r2SCAN+rVV10 run on tetragonal BaSe2 [#140] finished: volume = 31.1 Å³ per atom [observed: BaSe2 (C2/c): volume = 33.10 Å³/atom (diffraction)]
r2SCAN+rVV10 run on 1T-HfSe2 finished: density = 7.38 g/cm³, energy above competing phases = -212 meV/atom, cohesive energy = 5.58 eV/atom [observed: density = 7.46 g/cm³]
r2SCAN run on tetragonal TaMo4Si [#131] finished: volume = 15.4 Å³ per atom
SCAN run on rhombohedral Y3N2H3 [#166] finished: energy of formation = -1.34 eV per atom
r2SCAN run on RbPtTe [P213] finished: net moment = 0.00 μB per atom
r2SCAN run on monoclinic Sr2ScSbO6 finished: bulk modulus = 159 GPa
r2SCAN run on PbTi(PO4)2 [C2/c] finished: bulk modulus = 62 GPa
HSE06 run on rhombohedral Y2(CN2)3 [#167] finished: volume = 16.2 Å³ per atom
DD-RSH-CAM with spin-orbit coupling run on monoclinic Na2HgSiO4 [#7] finished: calculated excess of the least direct gap over the band gap by DD-RSH-CAM = 0.06 eV
r2SCAN run on Cu3Al10Se17 [C2] finished: bulk modulus = 45 GPa
r2SCAN run on trigonal Mg2Zn [#147] finished: net moment = 0.00 μB per atom
HSE06+D3 run on triclinic W4Sb(N2)(N3)23 [#1], spin-paired calculation finished: calculated band gap = 0.97 eV
r2SCAN run on Ni3Al2Si [P-3m1] finished: density = 6.29 g/cm³, energy above competing phases = 22 meV/atom, cohesive energy = 4.89 eV/atom, states at Fermi level = 0.30 per eV per atom
r2SCAN run on hexagonal Co3Ir [#194] finished: bulk modulus = 246 GPa
PBEsol run on Cd2ZnBeTe4 [I-4] finished: volume = 29.0 Å³ per atom
r2SCAN+rVV10 run on trigonal Cs3C14 [#164] finished: energy of formation = -0.07 eV per atom
HSE06 run on rhombohedral CaGeN2 [#166] finished: energy of formation = -0.34 eV per atom
r2SCAN run on hexagonal ZrWC2 [#194] finished: density = 10.88 g/cm³, energy above competing phases = 25 meV/atom, cohesive energy = 7.79 eV/atom, states at Fermi level = 0.03 per eV per atom
r2SCAN run on orthorhombic HfGe [#63], Ga in dilute solid solution finished: heat of solution of Ga = -0.30 eV, heat of solution of Ga at saturation = 0.00 eV, change of volume by one atom of Ga = 0.2 Å³, excess of the heat at saturation over that from the element = 0.29 eV
PBEsol run on Zr2PdC [Cmcm] finished: density = 8.00 g/cm³, energy above competing phases = 43 meV/atom, states at Fermi level = 0.59 per eV per atom
r2SCAN run on hexagonal Mo2PtN [#194] finished: net moment = 0.00 μB per atom
r2SCAN run on trigonal Hf5Ti2Sn2N6 [#164] finished: net moment = 0.00 μB per atom
HSE06 run on tetragonal Bi2O3 [#114] finished: net moment = 0.00 μB per atom
r2SCAN run on MoBe2 [Fd-3m] finished: root-mean-square Fermi velocity = 5.51 10⁵ m/s, plasma frequency along a = 3.35 eV, plasma frequency along b = 3.35 eV, plasma frequency along c = 3.35 eV
r2SCAN+rVV10 run on trigonal Co20TaSe42 [#147] finished: volume = 17.9 Å³ per atom
r2SCAN run on trigonal Ga2Al4O9 [#165] finished: shear modulus = 139 GPa, Young's modulus = 352 GPa
r2SCAN+U+rVV10 run on tetragonal TiF4 [#88] finished: density = 3.27 g/cm³, energy above competing phases = 6 meV/atom [observed: TiF4 (Pnma): density = 2.8 g/cm³ (298 K)]
r2SCAN run on Rh5Cd2SiB2 [Pmmm] finished: density = 9.88 g/cm³, energy above competing phases = 123 meV/atom, cohesive energy = 5.01 eV/atom, states at Fermi level = 0.39 per eV per atom
r2SCAN run on monoclinic Ca5Ge3O11 [#12], (01-1) surface plane finished: surface energy = 0.80 J/m²
r2SCAN run on tetragonal Ca5Au2Sb [#140], (112) surface plane finished: surface energy = 0.66 J/m²
r2SCAN run on monoclinic Er2Zr3Sn4 [#14], (100) surface plane finished: adsorption energy of F by r2SCAN = -2.93 eV
r2SCAN+U run on monoclinic Cu3Al4O8 [#14] finished: density = 4.83 g/cm³, energy above competing phases = 43 meV/atom